DFT results

Ni2C (nickel carbide) (P42/mnm, No. 136)
functional: LDA (VWN)
density of states within about 0.2 eV of the Fermi level: 0.370 states/eV per atom

U-Fe-Sn compound U2Fe2Sn (P4/mbm, No. 127)
functional: PET-OMat-S (machine-learned potential)
volume: 17.8 Å³ per atom
experimental value: volume 18.34 Å³/atom (diffraction)

BaLa2Nb2O9 (barium lanthanum niobium oxide) (I4/mmm, No. 139)
functional: r2SCAN
remark: doubtful
hole mass (harmonic mean over directions): 1.763 m_e

Cs2Cd2PBi (P4mm)
functional: PET-OMAD-S (machine-learned potential)
lowest optical phonon at the zone centre (negative if imaginary): 44.30 cm⁻¹

TlAgMnSnI6 (R3, No. 146)
functional: HSE06
lattice constant a: 8.003 Å
lattice constant c: 20.92 Å
density: 5.355 g/cm³
mean distance to the nearest neighbour: 3.017 Å

TiNi2Pt (P4/mmm), -1.5% biaxial strain in the (001) plane
functional: N12
volume: 12.3 Å³ per atom

WMnFeAl (F-43m)
functional: WC
density of states within about 0.2 eV of the Fermi level: 0.262 states/eV per atom
mean Fermi velocity: 2.197 10⁵ m/s

ScHfP (scandium hafnium phosphide) (P4/nmm, No. 129)
functional: HSE06
density of states within about 0.2 eV of the Fermi level: 0.553 states/eV per atom

Mg-La-Pt-Al compound MgLaPt2Al2 (P-3m1, No. 164)
functional: r2SCAN
lattice constant a: 4.378 Å
lattice constant c: 7.164 Å
density: 8.481 g/cm³
mean distance to the nearest neighbour: 2.711 Å

BaCuBiS3 (barium copper bismuth sulfide) (P21/m, No. 11), -0.75% uniaxial strain parallel to [010]
functional: r2SCAN
remark: doubtful
mean electron effective mass: 0.54 electron masses

Ca-Ni-Pd-Al compound CaNi2Pd2Al6 (Amm2, No. 38), using the CaNi2Pd2Ga6 cell parameters
functional: HISS
theoretical band gap: 0.00 eV

Ti4PdPtNi2Si4 (Pm, No. 6), using the Hf4PdPtNi2Si4 cell parameters
functional: PBEsol
mean electron effective mass: 1.34 electron masses

AsOF (Cc, No. 9)
functional: rVV10
theoretical smallest direct gap: 3.886 eV

Ir-Cu-Al compound Ir3CuAl4 (I4/mmm, No. 139), I4/mmm ordered phase, 50% dissimilar pairs
functional: OFR2
density of states within about 0.4 eV of the Fermi level: 0.257 states/eV per atom

N2O (Pnma, No. 62), at p = 2 GPa
functional: r2SCAN+D3(BJ)
remark: doubtful
hole mass (harmonic mean over directions): 3.192 m_e

MoReS4 (molybdenum rhenium sulfide) (P-6m2, No. 187), at p = 0.5 GPa
functional: r2SCAN+rVV10
lattice constant a: 3.196 Å
lattice constant c: 12.12 Å
density: 6.356 g/cm³
mean distance to the nearest neighbour: 2.399 Å
shortest distance from S to its first shell of neighbours: 2.389 Å
longest distance from S to its first shell of neighbours: 2.410 Å